At the HSE06 level, Al3 Fe1 N4 (P6<sub>3</sub>mc) shows a computed band gap of 3.38 eV.
At the r²SCAN level, O1-LiTiS<sub>2</sub> shows a computed band gap of 0.00 eV.
At the r²SCAN level, Al1 C4 Li1 Si3 (P6<sub>3</sub>mc) shows a computed band gap of 2.66 eV.
At the an optimally tuned hybrid with spin-orbit coupling level, stannite Cu<sub>2</sub>MgSnS<sub>4</sub> shows a computed band gap of 1.62 eV. In experiments on it, the band gap is 1.6 eV.
At the r²SCAN level, Co1 P2 Ru1 (Pmn2<sub>1</sub>) shows a computed band gap of 0.00 eV.
According to r²SCAN, Cd1 Hg1 Mg2 S4 (Pmn2<sub>1</sub>) has a computed band gap of 2.12 eV.
At the r2SCAN+rVV10 level, RbLi2ErCl6 (P312) (remark: 4f levels left out) shows a computed band gap of 6.01 eV.
At the r2SCAN+rVV10 level, K1 O6 Sr1 Ta1 Ti1 (Cm) shows a computed band gap of 2.21 eV.
According to HSEsol, TmTh2Pt2AgSn3 (P3m1) (remark: 4f levels left out) has a computed band gap of 0.56 eV.
According to HSE06, Ac1 B3 O9 Ra3 (R-3) has a computed band gap of 5.43 eV.
According to HSE06, Ir1 S1 Sb1 Se1 Zn1 (Pca2<sub>1</sub>) has a computed band gap of 2.08 eV.
At the HSE06 level, Ca1 O6 V2 (I4/mmm) shows a computed band gap of 2.05 eV.
At the r²SCAN level, Al4 H3 Li1 O8 (Cm) shows a computed band gap of 6.63 eV.
According to HSE06, GeSi4C5 (I-4m2) has a computed band gap of 2.23 eV.
According to HSE06, Ti2Ta2O9 (C2/m) has a computed band gap of 3.29 eV.
At the HSE06 level, sulvanite-type Cu<sub>3</sub>TaSe<sub>4</sub> shows a computed band gap of 2.54 eV. Measurements on it find a band gap of 2.43 eV (powder, optical absorption).
According to HSE06, Mo1 Nb2 O8 (P2<sub>1</sub>/c) has a computed band gap of 1.44 eV.
At the HSE06 level, B4 Mo1 Os1 (P-6m2) shows a computed band gap of 0.00 eV.
At the HSE06 level, Al1 Co2 Rh3 S8 (R-3m) shows a computed band gap of 1.59 eV.
According to r2SCAN+U, Nb6 O11 V3 (R-3m) has a computed band gap of 0.55 eV.
According to HSE06, ZrTa2O7 (C2) has a computed band gap of 4.24 eV.
At the r2SCAN+rVV10 level, rock-salt GeSe (Fm-3m) shows a computed band gap of 0.00 eV. When GeSe (orthorhombic distorted rocksalt, Pnma) is measured, the band gap is 1.1 eV.
According to r²SCAN, ScZr2Pd (Cmcm) has a computed band gap of 0.00 eV.
At the HSE06 level, B6 O12 W1 (R-3) shows a computed band gap of 4.95 eV.
At the HSE06 level, F8 O1 S1 (Cc) shows a computed band gap of 6.37 eV.
At the GW (G0W0 from r2SCAN) level, Al1 N1 (R-3c) shows a computed band gap of 3.81 eV. Measurements on Al1 N1 (phase not stated) find a band gap of 6.2 eV (298 K, second group's measurement, ±0.1 eV, optical absorption).
At the HSE06 level, Ag1 Lu1 Mg1 Te3 (P6<sub>3</sub>mc) shows a computed band gap of 2.03 eV.
According to HSE06, Cu2 Mo2 O12 Ti1 V1 (P1) has a computed band gap of 0.00 eV.
At the HSE06 level, NdAlO<sub>3</sub> perovskite (R-3c) (remark: 4f levels left out) shows a computed band gap of 5.75 eV.
According to HSE06, Bi1 Li1 Nb1 Tc1 (F-43m) has a computed band gap of 0.71 eV.
At the DD-RSH-CAM level, B-type Sc2O3 (C2/m) shows a computed band gap of 6.43 eV. In the lab, Sc2O3 (Ia-3) shows a band gap of 5.7 eV.
At the HSE06 level, Cs4 Ge1 Pb3 (P-43n) shows a computed band gap of 1.35 eV.